formula	space group	system	theory	calculated bandgap [eV]	experiment
orthorhombic CsYCdSe₃	Cmcm, no. 63	on the r2SCAN+rVV10 structure	HSE06 with spin-orbit coupling	3.02	optical gap = 2.54 eV (for light along the 11.1 Å axis, at an unstated temperature, by optical absorption, on a single crystal)